Simulation summary

According to PBEsol, Pb3Se2Te (P-3m1, No. 164) has a V/N of 30 Å^3/atom. At the MACE-MPA-0 (machine-learned potential) level, Ta2Co5NiAl4 (I4/mmm) shows a V/N of 13 Å^3/atom. According to r²SCAN, CuF2SSb (Cmcm, No. 63) has a V/N of 17 Å^3/atom. According to BEEF-vdW, Ag2Br6Ru (R-3, No. 148) has a V/N of 30 Å^3/atom. According to SevenNet-l3i5 (machine-learned potential), Ag4MgNiPd3 (Imm2, No. 44) has a V/N of 16 Å^3/atom. At the HISS level, TaW2Al (Immm) (remark: doubtful: it relaxed to a cell whose proportions differ from the given one's by over 8%) shows a V/N of 16 Å^3/atom. According to MACE-MPA-0 (machine-learned potential), BaCuAs (Cmcm) has a V/N of 26 Å^3/atom. At the HSE06 level, As3GaIn2 (Cmc2_1, No. 36) shows a V/N of 27 Å^3/atom. At the HSE06 level, CuF6Sn (P-1, No. 2) shows a V/N of 14 Å^3/atom. As measured, it has a volume of 13.44 Å³/atom (diffraction). At the PET-OMAD-S (machine-learned potential) level, AgCuY3Zn (I4/mmm, No. 139) shows a V/N of 22 Å^3/atom. According to r²SCAN, NiAuIn2 (P-3m1) has a V/N of 20 Å^3/atom. At the r²SCAN level, CoIr3Mg4Sn4 (I-42m, No. 121) shows a V/N of 19 Å^3/atom. According to PBEsol, Dy3In5Pd (P-62m, No. 189) has a V/N of 24 Å^3/atom. According to r²SCAN, BiNb2SbZr2 (Cmcm, No. 63) has a V/N of 22 Å^3/atom. According to PBEsol, C6GaIn3Tl4 (Pm, No. 6) has a V/N of 17 Å^3/atom. According to r²SCAN+D3(BJ), CaHfO3 (R-3, No. 148) has a V/N of 13 Å^3/atom. At the PET-OMAD-S (machine-learned potential) level, Br3Cs2I (Cm, No. 8) shows a V/N of 47 Å^3/atom. According to PBEsol, SrTiB4 (Cmmm) has a V/N of 11 Å^3/atom. At the r²SCAN+D3(BJ)-ATM level, AlCOY (R-3m, No. 166) shows a V/N of 13 Å^3/atom. According to r²SCAN+D3(BJ)-ATM, Sr2ZnWO6 (I4/m) has a V/N of 12 Å^3/atom. When Sr2ZnWO6 (Fm-3m) is measured, the volume is 12.59 Å³/atom (diffraction). At the MACE-MPA-0 (machine-learned potential) level, CoPt (P-3m1, No. 164) shows a V/N of 14 Å^3/atom. In the lab, CoPt (P4/mmm) shows a volume of 13.34 Å³/atom (diffraction). At the PBEsol level, BaSr3Pd2Ag6Ga8 (Fmm2) shows a V/N of 21 Å^3/atom. According to PBEsol, Co2MgO3 (Immm, No. 71) (remark: not the ground state) has a V/N of 9 Å^3/atom. At the HSE06 level, C3OZr4 (Cmmm, No. 65) shows a V/N of 13 Å^3/atom. At the PET-OMat-S (machine-learned potential) level, B3Hf5N2Zr (P1, No. 1) shows a V/N of 14 Å^3/atom. At the r²SCAN level, Hf3NZr6 (Cmc2_1, No. 36) shows a V/N of 21 Å^3/atom. At the PBEsol level, Au2Ba2Sc2Se3Te3 (Pm, No. 6) shows a V/N of 28 Å^3/atom. At the PBEsol level, LaSn (P2_1/m, No. 11) shows a V/N of 31 Å^3/atom. At the HISS level, Al2Bi3Cd3GaTe3 (Cm, No. 8) shows a V/N of 33 Å^3/atom. According to PET-OMat-S (machine-learned potential), Ir4Pd5 (I4/mmm, No. 139) has a V/N of 15 Å^3/atom. At the HSE06 level, Ag3Se4V (P-43m, No. 215) (remark: doubtful: two programs disagree under PBEsol) shows a V/N of 30 Å^3/atom. According to r²SCAN, Br2Cl2Cs2Pb (I4/mmm, No. 139) has a V/N of 41 Å^3/atom.